Task: estimate the HSE06 hybrid DFT result for FeBr2·4H2O (P21/c).
Answer: calculated min. direct gap 4.19 eV

Q: What does HSE06 hybrid DFT give for La2WO6 (P2_12_12_1, orthorhombic)?
A: The calculated min. direct gap is 4.71 eV, the calculated energy gap including spin-orbit interaction is 4.66 eV and the calculated SOC-corrected minimum direct gap is 4.66 eV.

Task: estimate the HSE06 hybrid DFT result for RbPuH2Br8 (P-1).
Answer: calculated min. direct gap 1.55 eV

Task: estimate the r2SCAN meta-GGA result for CsKMoO4 (P21/m).
Answer: calculated min. direct gap 5.06 eV

Task: estimate the HSE06 hybrid DFT result for C10H18Cu3N4O16P4 (P-1, triclinic).
Answer: calculated min. direct gap 3.82 eV

Task: estimate the HSE06 hybrid DFT result for SrZnAsO (P-3m1, trigonal).
Answer: calculated min. direct gap 0.73 eV, calculated energy gap including spin-orbit interaction 0.62 eV and calculated SOC-corrected minimum direct gap 0.62 eV

Q: What does HSE06 hybrid DFT give for α-Li3CrF6?
A: The calculated min. direct gap is 6.05 eV.

Task: estimate the HSE06 hybrid DFT result for Ra6NpO8 (Fm-3m, cubic).
Answer: calculated min. direct gap 0.51 eV

Task: estimate the HSE06 hybrid DFT result for Tl3GeF7 (Cm, monoclinic).
Answer: calculated min. direct gap 4.76 eV, calculated energy gap including spin-orbit interaction 4.10 eV and calculated SOC-corrected minimum direct gap 4.62 eV

Task: estimate the HSE06 hybrid DFT result for InSe3 (P1).
Answer: calculated min. direct gap 1.54 eV and calculated energy gap including spin-orbit interaction 1.39 eV

Q: What does HSE06 hybrid DFT give for FrAgO (I4/mmm, tetragonal)?
A: The calculated min. direct gap is 2.47 eV, the calculated energy gap including spin-orbit interaction is 2.44 eV and the calculated SOC-corrected minimum direct gap is 2.44 eV.

Task: estimate the HSE06 hybrid DFT result for AgCr2PaO8 (I-4m2, tetragonal).
Answer: calculated min. direct gap 2.23 eV

Task: estimate the HSE06 hybrid DFT result for As2S3 (C2/m, monoclinic).
Answer: calculated min. direct gap 1.56 eV and calculated energy gap including spin-orbit interaction 1.43 eV
In experiments on As2S3 (amorphous), the optical gap is 2.32 eV (300 K, liquid quenched). In experiments on As2S3 (phase not stated), the smallest direct gap is 2.9 eV (single crystal, optical absorption and reflectivity).

Q: What does HSE06 hybrid DFT give for V4(P4O13)(PO4)(P2O7) (P-1)?
A: The calculated min. direct gap is 1.51 eV.

Task: estimate the r2SCAN meta-GGA result for Cs2Cu3PdF12 (R-3m, rhombohedral).
Answer: calculated min. direct gap 1.09 eV

Q: What does HSE06 hybrid DFT give for GdTiO3Cl (C2/m, monoclinic)?
A: The calculated min. direct gap is 4.96 eV.

Task: estimate the HSE06 hybrid DFT result for MgV2O4 (C2/c, monoclinic).
Answer: calculated min. direct gap 2.78 eV

Q: What does HSE06 hybrid DFT give for NaHoWO4(SeO4) (I-4) (remark: 4f levels left out)?
A: The calculated min. direct gap is 6.01 eV, the calculated energy gap including spin-orbit interaction is 5.99 eV and the calculated SOC-corrected minimum direct gap is 5.99 eV.

Q: What does HSE06 hybrid DFT give for CsRb2Ca2Br7 (I4/mmm, tetragonal)?
A: The calculated min. direct gap is 5.66 eV and the calculated energy gap including spin-orbit interaction is 5.40 eV.

Task: estimate the HSE06 hybrid DFT result for MgTe (I4/m, tetragonal).
Answer: calculated min. direct gap 3.30 eV, calculated energy gap including spin-orbit interaction 3.11 eV and calculated SOC-corrected minimum direct gap 3.11 eV
Experiment gives MgTe (F-43m) a band gap of 3.6 eV. Experiment gives MgTe (zincblende, F-43m) a band gap of 3.4 eV (direct, low temperature).

Task: estimate the HSE06 hybrid DFT result for Sr6Bi2AsP (P2_1/c, monoclinic).
Answer: calculated min. direct gap 1.13 eV, calculated energy gap including spin-orbit interaction 0.84 eV and calculated SOC-corrected minimum direct gap 0.84 eV

Q: What does HSE06 hybrid DFT give for RbLuZnTe2S (Cmcm, orthorhombic)?
A: The calculated min. direct gap is 2.00 eV, the calculated energy gap including spin-orbit interaction is 1.85 eV and the calculated SOC-corrected minimum direct gap is 1.85 eV.

Q: What does r2SCAN meta-GGA give for Gd(TeO3)F (P2_1/m, monoclinic)?
A: The calculated min. direct gap is 3.67 eV and the calculated energy gap including spin-orbit interaction is 3.55 eV.

Task: estimate the r²SCAN+U result for Ra2MnUO6 (Fm-3m, cubic).
Answer: calculated min. direct gap 1.31 eV and calculated energy gap including spin-orbit interaction 1.18 eV

Q: What does HSE06 hybrid DFT give for Na10EuSn12 (I-43m, cubic)?
A: The calculated min. direct gap is 1.05 eV and the calculated energy gap including spin-orbit interaction is 0.80 eV.

Task: estimate the HSE06 hybrid DFT result for CsScGeCl6 (P312, trigonal).
Answer: calculated min. direct gap 4.37 eV and calculated energy gap including spin-orbit interaction 4.35 eV

Q: What does HSE06 hybrid DFT give for CsOCN (Ima2, orthorhombic)?
A: The calculated min. direct gap is 5.99 eV and the calculated energy gap including spin-orbit interaction is 5.96 eV.

Task: estimate the HSE06 hybrid DFT result for Rb2CoNpO6 (I4/mmm, tetragonal).
Answer: calculated min. direct gap 2.14 eV and calculated energy gap including spin-orbit interaction 2.05 eV

Task: estimate the HSE06 hybrid DFT result for KAg2YF6 (R3).
Answer: calculated min. direct gap 4.28 eV, calculated energy gap including spin-orbit interaction 4.14 eV and calculated SOC-corrected minimum direct gap 4.16 eV

Task: estimate the HSE06 hybrid DFT result for AgB4O6F (C2, monoclinic).
Answer: calculated min. direct gap 5.51 eV, calculated energy gap including spin-orbit interaction 5.40 eV and calculated SOC-corrected minimum direct gap 5.40 eV

Q: What does HSE06 hybrid DFT give for C8H8N2S2 (P21/c)?
A: The calculated min. direct gap is 3.15 eV and the calculated energy gap including spin-orbit interaction is 3.15 eV.

Q: What does HSE06 hybrid DFT give for TbBiNi2O6 (R3) (remark: 4f levels left out)?
A: The calculated min. direct gap is 2.32 eV and the calculated energy gap including spin-orbit interaction is 2.16 eV.